Task: estimate the DFT-r2SCAN result for iridium ditelluride in C2/m.
Answer: ΔH_f -0.3 eV per atom

Task: estimate the DFT-r2SCAN result for a (11-20)-oriented surface of rubidium hexafluororuthenate(V) in R-3m.
Answer: ionization potential 8.5 eV

Task: estimate the DFT-r2SCAN result for Cu3In2 in P-3m1.
Answer: bulk elastic modulus 100 GPa

Q: What does Boltzmann equation in r²SCAN, with P's mass set to 74.9 give for boron subphosphide in R-3m (temperature: 300, mass of: P, mass: 74.9)?
A: The wave-like tunneling fraction of the lattice thermal conductivity at 300 K from the Boltzmann transport equation in r2SCAN with the mass of one element altered is 0.19 %, the four-phonon scattering fraction for heat-carrying modes at 300 K from the Boltzmann transport equation with r2SCAN and an altered atomic mass for one element is 1.1 %, the κ-weighted median phonon MFP at 300 K with mass substitution on one element (Boltzmann transport, r2SCAN meta-GGA) is 648.3 nm, the lattice thermal conductivity along the a axis at 300 K from the Boltzmann transport equation in r2SCAN with the atomic mass of one element changed is 173.17 W/m·K, the phonon thermal conductivity along the b axis at T = 300 K from r²SCAN Boltzmann transport calculations with the mass of one atomic species modified is 173.17 W/m·K and the c-axis lattice thermal conductivity at 300 K from the Boltzmann transport equation in r2SCAN with the atomic mass of one element altered is 153.29 W/m·K.

Task: estimate the Boltzmann equation in r²SCAN result for RbNa2AsO4 in I-42m.
Answer: fraction of the phonon thermal conductivity carried by interband tunneling at 300 K (r2SCAN BTE) 11.75 %, κ_ph anisotropy (most conductive over least conductive direction) at T = 300 K in r2SCAN 1.4, κ_lat along the lowest-conductivity axis (T = 300 K, r²SCAN) 1.80 W/m·K, average frequency-normalised phonon broadening at 300 K at the r2SCAN level 3.9 % and κ_l,avg (300 K, phonon BTE, r2SCAN) 2.28 W/m·K

Task: estimate the r²SCAN+rVV10 result for La3SiTe2 in Fddd.
Answer: ρ 5.91 g/cm^3, decomposition energy (negative if stable) -17 meV per atom, cohesive energy 5.33 eV per atom and density of states at the Fermi level 0.38 per eV per atom

Task: estimate the r²SCAN+rVV10 result for MgSiAsP in I2_12_12_1.
Answer: volume 22 Å3/atom

Q: What does r²SCAN+U, with HSE06's ε∞ give for Mg2MnF6 in P-31m?
A: The highest phonon frequency at Γ with the non-analytical term correction is 594 cm^-1 and the Δn(0) is 0.27.

Task: estimate the DFT-HSE06 result for RbNTeO3F4 in P-1.
Answer: volume 18 Å3/atom
In the lab, RbNTeO3F4 (P1) shows a volume of 16.37 Å³/atom (diffraction).

Task: estimate the DFT-r2SCAN result for CaCoSiN in P4/nmm.
Answer: ΔH_f -0.9 eV per atom

Q: What does DFT-r2SCAN give for LuPd3 in Pm-3m?
A: The hyperbolic bandwidth is 0.00 eV, the chroma is 10, the L* is 74, the color coordinate a* is -3, the CIELAB b* is -9 and the lowest principal plasma energy is 4.95 eV.

Q: What does DFT-r2SCAN give for V2GeN in P63/mmc?
A: The bulk elastic modulus is 160 GPa.

Task: estimate the DFT-r2SCAN result for YMn4Ga4Al4 in I4/mmm.
Answer: ρ 5.70 g/cm^3, decomposition energy (negative if stable) 53 meV per atom, cohesive energy 3.62 eV per atom and density of states at the Fermi level 0.46 per eV per atom

Task: estimate the DFT-r2SCAN result for LaY5Cu4(100) surface in P4/m.
Answer: surface formation energy 1.1 J/m2

Q: What does G₀W₀@r²SCAN (with r²SCAN's spin-orbit coupling added) give for AlGeTe in R-3m?
A: The calculated E_g^dir (G0W0+SOC) is 1.32 eV and the calculated difference between the direct and fundamental band gaps (G0W0+SOC) is 0.00 eV.

Task: estimate the DFT-PBEsol result for Ba2PtIn3 in Cm.
Answer: ΔH_f -0.6 eV per atom